With HSE06, we obtain for U2RbKO6 (Fm-3m) (+2% [111] uniaxial strain) a calculated bandgap of 3.4 eV.
With LDA, we obtain for V4C2GaSn (P-6m2) a calculated bandgap of 0.0 eV.
With rev-vdW-DF2, we obtain for Ca4O3 (R-3m) (external pressure of 4 GPa) a calculated bandgap of 0.0 eV.
With HSE06, we obtain for SnAg2SSe2 (Cmc21) a calculated bandgap of 0.9 eV.
Calculations on CoPtPd2Si4 (Pm) with LDA yield a calculated bandgap of 0.0 eV.
Calculations on Ga2Mo (P6222) (+1.5% (0001) biaxial strain, out-of-plane dimension fixed) with r²SCAN yield a calculated bandgap of 0.0 eV.
With LDA, we obtain for CoPd2RuGe8 (C2) a calculated bandgap of 0.0 eV.
Calculations on ZrV3S8 (R-3m) (at the lattice parameters of Hf3ZrS8) with mTASK yield a calculated bandgap of 0.0 eV.
With PBEsol, we obtain for Ni5Co2Ru3 (R-3m) a calculated bandgap of 0.0 eV.
Calculations on wolframite-type TaGaO4 (P2/c) with LAK yield a calculated bandgap of 4.2 eV. Measurements on it find a band gap of 4.61 eV (powder, diffuse reflectance).
Calculations on Li2SnI4 (P1) (P1 order with 62% unlike pairs) with HSE06 yield a calculated bandgap of 2.5 eV.
With rev-vdW-DF2, we obtain for Pt2HfSe4Te2 (Cm) (-1% equibiaxial strain in (001)) a calculated bandgap of 0.0 eV.
Calculations on GaCoMoC (P-3m1) with r²SCAN yield a calculated bandgap of 0.0 eV.
With HSE06+D3, we obtain for CO2 (R-3c) (external pressure of 2 GPa) a calculated bandgap of 8.6 eV.
Calculations on C6H4F8N2O6 (P-1) with rVV10 yield a calculated bandgap of 4.2 eV.
With HSE06, we obtain for CuNiLa2 (P21/m) a calculated bandgap of 0.0 eV.
With PBEsol, we obtain for LiLaO2 (R-3m) a calculated bandgap of 4.0 eV.
With HSE06, we obtain for CSe2 (Cmce) (external pressure of 3 GPa) a calculated bandgap of 1.8 eV.
Calculations on rhombohedral Sb2Te3 with r2SCAN+rVV10 yield a calculated bandgap of 0.2 eV. Measurements on it find a band gap of 0.3 eV (rhombohedral).
With HSE06, we obtain for PdMoWV (P4mm) (P4mm ordered phase, 43% dissimilar pairs) a calculated bandgap of 0.0 eV.
With HSE06, we obtain for PbGeSi3 (Imm2) a calculated bandgap of 0.4 eV.
With HSE06, we obtain for PtLi3NaO4 (P1) (Cm ordered phase, 38% dissimilar pairs) a calculated bandgap of 1.5 eV.
Calculations on CoIr2Nb (Ama2) (at the lattice parameters of WIr2Co) with rMS-RPBEl yield a calculated bandgap of 0.0 eV.
With HSE06, we obtain for Zn2PbMg2Te5 (I-4m2) a calculated bandgap of 1.6 eV.
Calculations on In6AsSb5 (Pmm2) with HSE06 yield a calculated bandgap of 0.2 eV.
With evGW0@r2SCAN, we obtain for C2ClNO (P-1) a calculated bandgap of 7.2 eV.
With PBEsol, we obtain for Zn2Mg2HgSTe4 (P1) (at the lattice parameters of HgZn2Cd2STe4) a calculated bandgap of 0.9 eV.
With PBEsol, we obtain for MnFePtNi5 (P4/mmm) (on the lattice of MnFeCoNi5) a calculated bandgap of 0.0 eV.
With HSE12s+SOC, we obtain for LuBaP2O8 (P-3m1) a calculated bandgap of 0.0 eV.
Calculations on CCl3F3Pb (C2/m) with HSE06+D3 yield a calculated bandgap of 3.8 eV.
With PBEsol+DMFT, we obtain for VMoS2Se2 (R3m) (-2.4% biaxial strain in the (0001) plane) a calculated bandgap of 0.0 eV.
Calculations on Sn3Pu (Pm-3m) with HISS (remark: not the ground state) yield a calculated bandgap of 0.0 eV.